Calculated properties

Task: estimate the DD-r2SCANH result for cubic Hg2Zn2OF6 (Fd-3m, no. 227).
Answer: calculated widest gap near the Fermi level 3.925 eV and calculated gap between filled and empty levels 3.925 eV

Measurements on undoped PtS (P42/mmc) find an optical gap of 0.8 eV (298 K).
Q: What does SOGGA give for a scandium substitutional on platinum (Sc_Pt) in tetragonal PtS (platinum(II) sulfide) (P4_2/mmc, no. 131) (substituted fraction x = 1/16)?
A: The calculated widest gap near the Fermi level is 0.359 eV and the calculated gap between filled and empty levels is 0.000 eV.

Experiment gives YTaO4 (P2/c) an optical gap of 5.1 eV (at an unstated temperature, from absorption and luminescence, on a powder).
Task: estimate the DFT-HSE06 result for Sc substituting for Y in M'-YTaO4 (P2/c) (1 in 4).
Answer: calculated widest gap near the Fermi level 5.920 eV and calculated gap between filled and empty levels 5.920 eV

Task: estimate the DFT (LDA) result for a neutral vacant cesium site (Va_Cs) in tetragonal Cs2TlCl5 (I4mm, no. 107) (supercell size: 32 atoms).
Answer: calculated widest gap near the Fermi level 2.140 eV and calculated gap between filled and empty levels 0.000 eV

Q: What does DFT-HSE06 give for a neutral vacant tellurium site (Va_Te) (site 4 of 4) in triclinic ordered PbS0.125Te0.875 (P-1, no. 2) (supercell size: 32 atoms)?
A: The calculated widest gap near the Fermi level is 0.647 eV and the calculated gap between filled and empty levels is 0.647 eV.

Q: What does DFT-HSE06 give for Si substituting for Ge in CdZnGeO4 (I212121) (1 in 4)?
A: The calculated widest gap near the Fermi level is 3.434 eV and the calculated gap between filled and empty levels is 3.434 eV.

Q: What does DFT-HSE06 give for a zirconium substitutional on scandium (Zr_Sc) (site 1 of 4) in tetragonal Y3Sc4N7 (I4mm, no. 107) (with 5% zirconium)?
A: The calculated widest gap near the Fermi level is 0.884 eV and the calculated gap between filled and empty levels is 0.000 eV.

Q: What does DFT-PBEsol give for a neutral vacant aluminum site (Va_Al) (site 2 of 5) in monoclinic Sc2InAl5N8 (Pm, no. 6) (supercell size: 32 atoms)?
A: The calculated widest gap near the Fermi level is 1.423 eV and the calculated gap between filled and empty levels is 0.209 eV.

When undoped LaGaO3 (orthorhombic perovskite, Pnma) is measured, the band gap is 4.4 eV.
Q: What does DFT-HSE06 give for a strontium substitutional on lanthanum (Sr_La) in orthorhombic perovskite lanthanum gallate (substituted fraction x = 1/8) (remark: doubtful: the k-mesh, or the interpolation on it, may be too coarse)?
A: The calculated widest gap near the Fermi level is 5.045 eV.

Q: What does DFT-r2SCAN give for a neutral vacant aluminum site (Va_Al) (next to 3 As and 1 Sb) in monoclinic Al6PAs4Sb (Pm, no. 6) (supercell size: 24 atoms) (remark: doubtful)?
A: The calculated widest gap near the Fermi level is 0.881 eV.

Task: estimate the evGW0@r2SCAN result for Zn substituting for Hg (site 1 of 2) in BeHg6Te7 (R3) (1 in 12).
Answer: calculated widest gap near the Fermi level 0.407 eV and calculated gap between filled and empty levels 0.407 eV

Task: estimate the HSE12 result for an antimony substitutional on selenium (Sb_Se) (site 1 of 3) in monoclinic Be2ZnSe3 (Cc, no. 9) (substituted fraction x = 1/18).
Answer: calculated widest gap near the Fermi level 2.046 eV, calculated gap between filled and empty levels 0.998 eV, net spin moment of the cell 1 μB and largest spin moment on one atom 0.410 μB

Q: What does PBE0 give for monoclinic Cd4Zn4SeO7 (Cm, no. 8) (near pair) (remark: doubtful)?
A: The calculated widest gap near the Fermi level is 0.799 eV and the calculated gap between filled and empty levels is 0.799 eV.

Task: estimate the GAM result for an iodine substitutional on tellurium (I_Te) in trigonal MgZn3Se3Te (P3m1, no. 156) (substituted fraction x = 1/4).
Answer: calculated widest gap near the Fermi level 1.140 eV and calculated gap between filled and empty levels 0.000 eV

Task: estimate the DFT-HSE06 result for monoclinic InGa3Al2Sb6 (C2, no. 5).
Answer: calculated widest gap near the Fermi level 1.049 eV and calculated gap between filled and empty levels 1.049 eV

Q: What does DFT-HSE06 give for a sodium substitutional on indium (Na_In) in TlSe-type In0.5Ga0.5Te (substituted fraction x = 1/8)?
A: The calculated widest gap near the Fermi level is 0.645 eV and the calculated gap between filled and empty levels is 0.645 eV.

Q: What does DFT-r2SCAN give for Ag5SnP2Se8 (P1) (far pair)?
A: The calculated widest gap near the Fermi level is 0.965 eV and the calculated gap between filled and empty levels is 0.965 eV.

Q: What does GW (G₀W₀@HSE06) give for Ba2LaTaO6 (C2/m)?
A: The calculated widest gap near the Fermi level is 5.428 eV and the calculated gap between filled and empty levels is 5.428 eV.

Task: estimate the DFT-HSE06 result for a potassium substitutional on strontium (K_Sr) in orthorhombic SrH2O2 (Pnma, no. 62) (substituted fraction x = 1/8).
Answer: calculated widest gap near the Fermi level 5.328 eV, calculated gap between filled and empty levels 0.240 eV, net spin moment of the cell 1 μB and largest spin moment on one atom 0.327 μB

Q: What does r2SCAN0 give for rhombohedral ordered In0.625Ga0.375As (R3, no. 146) (remark: doubtful: the k-mesh, or the interpolation on it, may be too coarse)?
A: The calculated widest gap near the Fermi level is 0.906 eV and the calculated gap between filled and empty levels is 0.906 eV.

Task: estimate the DFT-HSE06 result for trigonal TiSi3C4 (P3m1, no. 156).
Answer: calculated widest gap near the Fermi level 1.505 eV and calculated gap between filled and empty levels 1.505 eV

Q: What does evGW0@r2SCAN give for monoclinic Sr4BiBr5 (C2/m, no. 12)?
A: The calculated widest gap near the Fermi level is 2.597 eV and the calculated gap between filled and empty levels is 2.597 eV.

In the lab, CuInS2 (I-42d) shows a band gap of 1.5 eV (chalcopyrite, 298 K).
Task: estimate the DFT-r2SCAN result for chalcopyrite CuInS2 (I-42d).
Answer: calculated widest gap near the Fermi level 0.356 eV and calculated gap between filled and empty levels 0.356 eV

Task: estimate the DFT-HSE06 result for monoclinic InAl4PAs4 (Cm, no. 8).
Answer: calculated widest gap near the Fermi level 1.975 eV and calculated gap between filled and empty levels 1.975 eV